First-principles data

CoSi, (001) film, approximately 9 Å thick by DFT-LDA → work function 4.83 eV
RuRhGa2 (space group Fm-3m), (110) surface, 6.3 Å film by DFT (PBEsol) → work function 4.82 eV
3C-Ag(111), 7.0 Å thick by PBE+D3(BJ) → work function 4.49 eV; vs experiment: work function 4.56 eV ((111) face)
NbMoN2(11-20) (space group No. 187), 4.4 Å thick by DFT (PBE) → work function 4.05 eV
TiSe2, sheet by DFT (PBEsol) (remark: doubtful) → work function 5.41 eV
W2Si3Ge (space group Amm2), (010) surface, 6.9 Å film by PW91 → work function 4.39 eV
Nb2S2TeSe, sheet by DFT (PBE) → work function 5.53 eV
LuThAl6(11-20) (space group No. 187), 6.3 Å thick by r2SCAN meta-GGA → work function 3.84 eV
TiCoSi(001) (space group No. 62), 10.3 Å thick by r2SCAN meta-GGA → work function 3.73 eV
LaPd2Sb2(100) (space group No. 129), 6.9 Å thick by DFT (PBEsol) → work function 4.11 eV
MgIn2, (010) film, t_film ≈ 9 Å, surface ∥ parent {001}_tet, Cd replacing the outermost In by PBEsol+D3 → work function 3.81 eV
Co3Cu(100) (space group No. 139), 3.5 Å thick by revPBE → work function 3.56 eV
AgAl3, (11-20) film, ~10 Å thick, outermost Ag replaced by Zn by r2SCAN meta-GGA → work function 4.13 eV
AgCuIn4, (100) film, approximately 10 Å thick by PW91 → work function 3.99 eV
B20 NiSi(110), 9.5 Å thick by RPBE → work function 4.60 eV; vs experiment: NiSi (Pnma): work function 4.84 eV
1T-TiTe2 (space group No. 164), sheet, 2 monolayers by PBE+D3(BJ) → work function 4.82 eV; vs experiment: TiTe2 (1T-CdI2 type, P-3m1): work function 5.5 eV ((001) face, very-low-energy electron diffraction)
rock-salt TiN (space group Fm-3m), (001) surface, 8.5 Å film by RPBE → work function 2.58 eV; vs experiment: TiN (Fm-3m): work function 3.9 eV (device electrode)
B2 NiAl (space group Pm-3m), (110) surface, 10.2 Å film by DFT-LDA → work function 4.83 eV; vs experiment: work function 4.81 eV (CsCl structure (B2), (110) face, photoemission low-energy cutoff)
PtNiSi2(100) (space group No. 31), 5.3 Å thick by RPBE → work function 4.56 eV
Fe2CoPd (space group P4/mmm), (110) surface, 5.8 Å film by DFT-LDA → work function 4.84 eV
PdAuSn8(100) (space group No. 21), 6.6 Å thick by DFT (PBE) → work function 3.93 eV
L10 PdPt(101), 9.0 Å thick by DFT (PBE) → work function 5.47 eV
HfVSi(100) (space group No. 129), 9.1 Å thick by r2SCAN+rVV10 → work function 4.23 eV
CuO, sheet by HSE06 hybrid DFT (remark: doubtful: this k-mesh is coarse for a metal) → work function 4.93 eV